DFT results

When Tl2NaSmCl6 [Fm-3m] is calculated with PBEsol, the volume is 29.4 Å³/atom.
We ran MACE-MPA-0 (machine-learned potential) on ilmenite-type ZnTiO<sub>3</sub> [R-3] (+3% (0001) biaxial strain) and found that its volume is 11.1 Å³/atom.
We ran MACE-MPA-0 (machine-learned potential) on delafossite PdCoO<sub>2</sub> [R-3m] (+1% [0001] uniaxial strain) and found that its volume is 11.0 Å³/atom.
We ran r²SCAN on BaSrNi6 [R-3m] and found that its volume is 18.6 Å³/atom.
We ran r²SCAN on ordered Sn<sub>1.5</sub>Si<sub>1.5</sub>C<sub>4</sub> [R3m] (pressure: 1.5 GPa) and found that its volume is 12.1 Å³/atom.
When Ta<sub>3</sub>MoC<sub>4</sub> [I4/mmm] is calculated with r2SCAN+SOC, the volume is 10.9 Å³/atom.
When Li<sub>4</sub>Ag [I4/m] is calculated with SOGGA, the volume is 16.6 Å³/atom.
In experiments on C7H9NO2S (P1), the volume is 10.14 Å³/atom (295 K, diffraction). We ran r2SCAN+rVV10 on C<sub>7</sub>H<sub>9</sub>NO<sub>2</sub>S [P1] and found that its volume is 9.4 Å³/atom.
We ran r²SCAN on La<sub>2</sub>Ir<sub>3</sub>RhGe<sub>4</sub> [P-4m2] and found that its volume is 18.7 Å³/atom.
As measured, C4H6N2S2Sn (Pmmn) at ambient pressure has a volume of 13.92 Å³/atom (174 K, diffraction). We ran r2SCAN+D3(BJ) on C<sub>4</sub>H<sub>6</sub>N<sub>2</sub>S<sub>2</sub>Sn [Pmmn] (pressure: 3 GPa) and found that its volume is 11.8 Å³/atom.
When Pb<sub>4</sub>ZnS<sub>4</sub>Se [R3m] is calculated with MACE-MPA-0 (machine-learned potential), the volume is 26.2 Å³/atom.
We ran r²SCAN on BaSrPbF6 [Imm2] (+2% uniaxial strain along [100]) and found that its volume is 17.8 Å³/atom.
When Fe3Al [Fm-3m] (-3.6% uniaxial strain along [111]) is calculated with PBEsol, the volume is 11.1 Å³/atom.
We ran rMS-RPBEl on Nb<sub>7</sub>Ru [Im-3m] and found that its volume is 17.2 Å³/atom.
When Ga<sub>3</sub>Al<sub>3</sub>Sb<sub>2</sub>PAs<sub>3</sub> [Cm] (-1.5% [100] uniaxial strain) is calculated with PET-MAD-S 1.6+D3(BJ) (machine-learned potential), the volume is 23.7 Å³/atom.
We ran PBEsol on Co<sub>3</sub>Cu<sub>3</sub>Sn<sub>2</sub> [Pmmm] (-1% [010] uniaxial strain) and found that its volume is 12.8 Å³/atom.